First-principles data

rock-salt BaS (Fm-3m); DFT (r2SCAN); electronic part of the relative permittivity at the r²SCAN level 4.41; vs experiment: electronic permittivity = 4.64 (rock-salt)
Ba2ZnP2 (Ibam); DFT (r2SCAN); electronic part of the relative permittivity at the r²SCAN level 8.45
Al2S3 (aluminium sulphide) (Cc); DFT (r2SCAN); electronic part of the relative permittivity at the r²SCAN level 4.48
alpha-cadmium indium selenide; DFT (r2SCAN); electronic part of the relative permittivity at the r²SCAN level 6.69
Hg2PtI6 (P-1); DFT (r2SCAN); electronic part of the relative permittivity at the r²SCAN level 6.58
SrScO(BO3) (Pnma); DFT (r2SCAN); electronic part of the relative permittivity at the r²SCAN level 3.31
BaSrPtH6 (Pcca); DFT (r2SCAN); electronic part of the relative permittivity at the r²SCAN level 6.77
CuAlTe2 (I-42d); DFT (r2SCAN); electronic part of the relative permittivity at the r²SCAN level 8.50
GaNbO4 (Pnc2); DFT (r2SCAN); electronic part of the relative permittivity at the r²SCAN level 5.07
rock-salt SrS (Fm-3m); DFT (r2SCAN); electronic part of the relative permittivity at the r²SCAN level 4.28; vs experiment: electronic permittivity = 4.4 (rock-salt)
La3NS3 (Pnma); DFT (r2SCAN); electronic part of the relative permittivity at the r²SCAN level 6.40
HgBrCl (P2_12_12_1); DFT (r2SCAN); electronic part of the relative permittivity at the r²SCAN level 3.72
Li5NS (P4/mmm); DFT (r2SCAN); electronic part of the relative permittivity at the r²SCAN level 4.66
TlPb2Br5 (thallium dilead pentabromide) (I4/mcm); DFT (r2SCAN); electronic part of the relative permittivity at the r²SCAN level 5.45
Al3SbSe4 (P2_1/m); DFT (r2SCAN); electronic part of the relative permittivity at the r²SCAN level 5.88
LiBaAlF6 (P-31c); DFT (r2SCAN); electronic part of the relative permittivity at the r²SCAN level 2.02
KSr2YSe4 (Cmmm); DFT (r2SCAN); electronic part of the relative permittivity at the r²SCAN level 4.84
BPO4 (boron orthophosphate) (Cc); DFT (r2SCAN); electronic part of the relative permittivity at the r²SCAN level 2.46; vs experiment: BPO4 (tetragonal I-4): electronic permittivity = 2.7 (single crystal, in the basal plane, 300 K, FTIR reflectivity)
LuOCl (P4/nmm); DFT (r2SCAN); electronic part of the relative permittivity at the r²SCAN level 4.04
sinoite (disilicon dinitride oxide); DFT (r2SCAN); electronic part of the relative permittivity at the r²SCAN level 3.19
Ba3SrO4 (Pm-3m); DFT (r2SCAN); electronic part of the relative permittivity at the r²SCAN level 3.80
Rb2MgHfS4 (C2); DFT (r2SCAN); electronic part of the relative permittivity at the r²SCAN level 3.35
AlP3O9 (aluminium metaphosphate) (R32); DFT (r2SCAN); electronic part of the relative permittivity at the r²SCAN level 2.09
AgP2 (silver diphosphide) (P2_1/c); DFT (r2SCAN); electronic part of the relative permittivity at the r²SCAN level 12.75